Simulation summary

r2SCAN, of the electrons alone, at long wavelengths run on zinc tetracyanonickelate(II) (No. 129) finished: refractive index (RI) = 1.683, optical anisotropy Δn = 0.292
r2SCAN, from the optical spectrum run on LiAuZn2 (No. 225) finished: free-carrier plasma frequency ωp = 8.96 eV
r2SCAN+rVV10 run on HgCdGeSe4 (No. 82) finished: density = 6.31 g/cm³, cohesive energy Ec = 2.84 eV per atom
r2SCAN run on LiMg2Ga3 (No. 164) finished: atomic volume = 18 A^3/atom
HSE06 run on half-Heusler LiMgSb finished: theoretical smallest valence-to-conduction band separation at the same k-point = 2.20 eV
r2SCAN run on thallium pyrovanadate (No. 166) finished: CBM effective mass = 1.93 m_e
r2SCAN+rVV10 run on KAu4In4 (No. 87) finished: magnetic moment = 0.0 μB/atom
r2SCAN with spin-orbit coupling run on zinc tetraphosphide (No. 14) finished: E_inv (r2SCAN, negative for inverted bands) = 0.67 eV
r2SCAN run on barium borate (No. 14) finished: density = 3.74 g/cm³, cohesive energy Ec = 6.57 eV per atom; vs experiment: BaB2O4 (β, R3c): density = 3.849 g/cm³
HSE06 run on Ba2BrCl3 (No. 224) finished: theoretical smallest valence-to-conduction band separation at the same k-point = 6.50 eV
PET-OMAD, anharmonic (SCPH) (on a structure that the potential relaxed and DFT didn't) run on Rb2KNaO4 (No. 187), temperature: 300 finished: lowest static phonon frequency in the supercell at 300 K (SCPH, machine-learned potential) = 3 cm⁻¹, static ω of the softest cell-doubling phonon (T = 300 K, SCPH, ML potential) = 3 cm⁻¹, σ^A(300 K) from SCPH using an ML potential = 0.39, MLIP-based SCPH lattice vibrational free energy at 300 K = -15.5 meV per atom
r2SCAN run on NaZn13-type BaCu13 finished: atomic volume = 14 A^3/atom
r2SCAN run on Ba2SrNbO5(OH) (No. 8) finished: density = 5.47 g/cm³, E_hull (compound itself excluded from the hull) = 27 meV per atom, cohesive energy Ec = 5.74 eV per atom
HSE06 run on BaSn2O5 (No. 65) finished: theoretical smallest valence-to-conduction band separation at the same k-point = 2.87 eV, density = 6.94 g/cm³, E_hull (compound itself excluded from the hull) = 114 meV per atom
anisotropic Eliashberg theory in PBEsol run on BaAlGe (No. 194) finished: superconducting critical temperature Tc (anisotropic Migdal–Eliashberg) = 6.4 K; vs experiment: BaAlGe (P-6m2): superconducting temperature = 6.3 K (by magnetic susceptibility, on a pressed powder)
r2SCAN+U run on Li3MoF6 (P-3c1) finished: formation energy per atom = -3.0 eV per atom